tetragonal CuIrTi2Zr2 [P4/mmm] by r2SCAN meta-GGA -> formation enthalpy -0.43 eV atom⁻¹
SrPdAs2O6 [R3m] by r2SCAN meta-GGA -> formation enthalpy -1.33 eV atom⁻¹
orthorhombic AgNi3 [Pmm2] by DFT (PBEsol) -> formation enthalpy 0.24 eV atom⁻¹
tetragonal AlRu3Cr2 [P4/mmm] by SevenNet-0 (machine-learned potential) -> formation enthalpy -0.25 eV atom⁻¹
tetragonal In5Ni [P4/mmm] by HSE06 hybrid DFT (remark: doubtful: it includes the strain energy of another functional's geometry) -> formation enthalpy -0.03 eV atom⁻¹
beta-Ni4Mo by rMS-RPBEl -> formation enthalpy -0.06 eV atom⁻¹
monoclinic Fe6Mn [C2/m] by SevenNet-l3i5 (machine-learned potential) (remark: not the ground state) -> formation enthalpy -0.04 eV atom⁻¹
AuCu2GaS4 [I-42m] by PET-OMat-S (machine-learned potential) -> formation enthalpy -0.30 eV atom⁻¹
rhombohedral ordered Pb3Ge1.5Si2.5 [R3m] by r2SCAN meta-GGA -> formation enthalpy 0.32 eV atom⁻¹
tetragonal SrMoO4 (strontium molybdate) [I4/mcm] by HSE06 hybrid DFT (remark: doubtful: it includes the strain energy of another functional's geometry) -> formation enthalpy -2.54 eV atom⁻¹ [experiment: SrMoO4 (I41/a): formation enthalpy = -1549 kJ/mol (298 K, Kubaschewski's thermochemical tables)]
HfPt2SSe5 [Cm] by rev-vdW-DF2 -> formation enthalpy -0.71 eV atom⁻¹
monoclinic Sn4Cu3Au [C2/m] by r2SCAN meta-GGA -> formation enthalpy -0.03 eV atom⁻¹